DFT results

According to DFT (r2SCAN), TlGaSb2 in P-4m2, No. 115 (remark: without LO-TO splitting) has a highest phonon wavenumber at q = 0 (without LO–TO splitting) of 208 cm⁻¹.
As measured, unstrained CuInO2 (3-layer polytype, R-3m) has a highest zone-centre phonon of 678 cm⁻¹ (powder, Raman). According to DFT (LDA), 2H-CuInO2 in P63/mmc (-1.2% biaxial strain in the (0001) plane) (remark: without LO-TO splitting) has a highest phonon wavenumber at q = 0 (without LO–TO splitting) of 741 cm⁻¹.
According to DFT-PBEsol, InSbS4 in Cmmm, No. 65 (remark: without LO-TO splitting) has a highest phonon wavenumber at q = 0 (without LO–TO splitting) of 346 cm⁻¹.
At the SevenNet-0 (machine-learned potential) level, B20 CoGe (P = 5 GPa) (remark: without LO-TO splitting) shows a highest phonon wavenumber at q = 0 (without LO–TO splitting) of 278 cm⁻¹.